First-principles data

compound  space group  case  experiment  theory  result
ZnMg2Cl6  C2/m, no. 12  -  -  LDA  hole mass (harmonic mean over directions) 1.498 m_e
TiZrSiGe  Pmmm, no. 47  +3% [001] uniaxial strain, lateral dimensions fixed  -  r2SCAN  density of states within about 0.2 eV of the Fermi level 0.429 states/eV per atom; mean Fermi velocity 4.055 10⁵ m/s
Co2RuIr  P4/mmm, no. 123  -  -  PBE  volume 12.4 Å³ per atom
Re3MoS4Te4  R3m, no. 160  under biaxial strain of +3% in the (0001) plane, other dimensions fixed  -  LDA+SOC  density of states within about 0.4 eV of the Fermi level 0.274 states/eV per atom
RbO4Cl  F-43m, no. 216  -1.2% equibiaxial strain in (001)  -  PBE0@PBE  calculated smallest direct gap 7.822 eV
Mg3P2  P-3m1  +1% biaxial strain in the (0001) plane, other dimensions held  unstrained Mg3P2 (Ia-3): band gap = 1.6 eV (approximate value)  PBE0@PBE  calculated band gap 2.48 eV
ReWS2Se2  P3m1, no. 156  -  -  PBE+D3(BJ)  volume 18.3 Å³ per atom
HgPbBi2  P3m1  -  -  PET-MAD-S 1.6 (machine-learned potential)  volume 40.0 Å³ per atom
VFeO4  F222, no. 22  -  VFeO4 (P-1): ordered moment = 4.51 μB (for Fe, the largest of three sites, along the ellipse's major axis, at 2 K, by neutron diffraction)  PBEsol  density of states within about 0.4 eV of the Fermi level 0.264 states/eV per atom; largest spin moment on one atom 3.456 μB
LiAgIn2Se4  I-4  -  -  PBEsol  lattice constant a 6.013 Å; lattice constant c 11.74 Å; density 5.165 g/cm³; mean distance to the nearest neighbour 2.557 Å
zinc-blende CdS  -  +0.75% equibiaxial strain in (110)  unstrained CdS (phase not stated): hole mass = 0.8 m_e (weighted average)  GLLB-SC  hole mass (harmonic mean over directions) 0.382 m_e
In  Im-3m  -  -  PBE  density of states within about 0.2 eV of the Fermi level 0.489 states/eV per atom; mean Fermi velocity 13.73 10⁵ m/s; elastic constant C11 34.24 GPa; elastic constant C12 34.18 GPa; elastic constant C44 9.02 GPa
NbHfO4  P-4m2, no. 115  -  -  r2SCAN  density of states within about 0.2 eV of the Fermi level 0.652 states/eV per atom
BiSbS3  -  free-standing 2D crystal  -  PBE  calculated band gap 0.85 eV
α-Sn  Fd-3m, no. 227  -  volume = 34.19 Å³/atom (diffraction)  r2SCAN  volume 35.4 Å³ per atom
alpha-Li3N  -  ε_[0001] = +1%, uniaxial  -  PBEsol  energy relative to the unstrained cell 0.316 meV/atom; uniaxial stress, positive in tension 1.413 GPa
HfV2O6  C222  spins alternating (110) planes  -  PBE  volume 20.6 Å³ per atom
FeRuSc2O6  C2/m, no. 12  -  -  PBEsol  density of states within about 0.2 eV of the Fermi level 0.618 states/eV per atom; spin polarisation near the Fermi level -36.02 %; largest spin moment on one atom 2.049 μB
PtVHf2Si4  Pm, no. 6  ε_[100] = +1%, uniaxial  -  PBEsol  density of states within about 0.2 eV of the Fermi level 0.460 states/eV per atom
rutile GeO2  P42/mnm  -  band gap = 4.68 eV (rutile, 10 K, optical absorption)  HSE06@PBE  calculated smallest direct gap 3.315 eV
CSi5  I-4m2  +2.25% shear strain between [100] and [001]  -  GFN1-xTB (tight binding)  calculated band gap 0.00 eV
CaI2  Pnnm, no. 58  -  -  PBEsol  elastic Debye temperature 140.9 K
YLaO3  P-3m1, no. 164  +1.5% equibiaxial strain in (0001)  -  PET-OMat-S (machine-learned potential)  volume 15.4 Å³ per atom
AlGa2InP4  Pm, no. 6  +0.5% equibiaxial strain in (010)  -  GW (G0W0@PBE)  calculated smallest direct gap 1.779 eV